Simulation summary

layered hexagonal AlN, (10-10) surface, film 5.7 angstroms in thickness; PBE+D3; ionization energy 5.02 eV; vs experiment: AlN (P63mc): ionisation energy = 9.5 eV (air-exposed epitaxial film, unchanged after sputter and anneal, synchrotron ARUPS)
ordered W0.5Mo0.5O2, atomically thin sheet; GGA-PBEsol; ionization energy 6.51 eV
SnGeS4 (P2/m), sheet, 2 layers; LDA; ionization energy 6.50 eV
NbP (I41md), (110) surface, 5.9 Å film; LAK; ionization energy 3.82 eV
cubic CdSe (F-43m), (110) surface, film 8.8 angstroms in thickness; HSE06@PBE; ionization energy 6.29 eV; vs experiment: CdSe (wurtzite, P63mc): ionisation energy = 6.62 eV ((110) face, photothreshold)
Al3P2As (Imm2), (010) surface, film 5.9 angstroms in thickness; GGA-PBE; ionization energy 5.22 eV
ordered Hf0.25Zr0.75Se2 (P-3m1), atomically thin sheet, 1-layer slab; PBE+D3(BJ); ionization energy 5.52 eV
TlInSe2 (I4/mcm), (101) surface, film 5.1 angstroms in thickness; LDA; ionization energy 5.48 eV
PbCdTe2 (R-3m), (11-20) surface, film 4.5 angstroms in thickness; GGA-PBE; ionization energy 4.94 eV
HgTe, thin (110)-oriented layer, thickness: approx. 12 Å; GGA-PBEsol; ionization energy 4.82 eV
InGaPSb (R3m), (11-20) surface, 4.3 Å film; GGA-PBE; ionization energy 5.20 eV
ordered Cd0.2Zn0.8Se (R3m), (11-20) surface, film 6.1 angstroms in thickness; GGA-PBEsol; ionization energy 5.67 eV
ordered In0.8Al0.2As (Cm), (010) surface, film 4.3 angstroms in thickness; HSE06; ionization energy 5.62 eV
GeCr2SiSe6, atomically thin sheet; LDA (remark: doubtful); ionization energy 5.82 eV
InAlO3 (C2/m), (100) surface, film 19.2 angstroms in thickness; LDA; ionization energy 6.96 eV
zinc blende HfC (F-43m), (110) surface, film 7.1 angstroms in thickness; LDA; ionization energy 3.26 eV
HgSbSe2S, atomically thin sheet; GGA-PBEsol (remark: doubtful); ionization energy 5.61 eV
YScN2, thin (110)-oriented layer, approximately 10 Å thick, {100} in cubic notation, with aluminum replacing the outermost yttrium; revTPSS; ionization energy 4.61 eV
GaAl2SbAs2 (P3m1), (11-20) surface, film 6.3 angstroms in thickness; GGA-PBE; ionization energy 5.09 eV
In2AlP2Sb (Imm2), (010) surface, film 10.7 angstroms in thickness; r2SCAN+D4; ionization energy 4.81 eV
R8 Si (R-3), (11-20) surface, H-passivated thin film, t = 16.5 Å; AM05; ionization energy 4.26 eV
ordered InP0.5Sb0.5 (P3m1), (11-20) surface, film 4.4 angstroms in thickness; RPBE; ionization energy 4.99 eV
AgBiPI (R3m), (11-20) surface, film 8.1 angstroms in thickness; r²SCAN; ionization energy 5.06 eV
anatase-type SnO2 (I41/amd), (100) surface, 8.0 Å film; r²SCAN; ionization energy 7.13 eV; vs experiment: SnO2 (rutile, P42/mnm): ionisation energy = 8.5 eV
zinc blende GaP (F-43m), (110) surface, film 9.7 angstroms in thickness; HSE06@PBE; ionization energy 5.77 eV; vs experiment: ionisation energy = 6.01 eV ((110) face)
CoSbS (P213), (001) surface, film 11.5 angstroms in thickness; GGA-PBEsol; ionization energy 4.72 eV
PbI2, Tl substituting for Pb in a sheet, 1 in 12; GGA-PBEsol; ionization energy 5.84 eV
ZrTiO4 (I-4m2), (100) surface, 5.9 Å film; GGA-PBEsol; ionization energy 6.69 eV
Cd5S3SeTe (R3m), (11-20) surface, film 4.2 angstroms in thickness; PBE+D3(BJ); ionization energy 5.67 eV
ordered Hf0.5Zr0.5O2 (I41/a), (110) surface, film 5.4 angstroms in thickness; TPSS; ionization energy 5.23 eV
Si2GeN4 (P21/m), (010) surface, film 7.5 angstroms in thickness; GGA-PBEsol; ionization energy 6.00 eV
rutile TiO2 (P42/mnm), (100) surface, film 6.9 angstroms in thickness; LDA; ionization energy 7.97 eV; vs experiment: TiO2 (P42/mnm): ionisation energy = 8.2 eV ((110) face)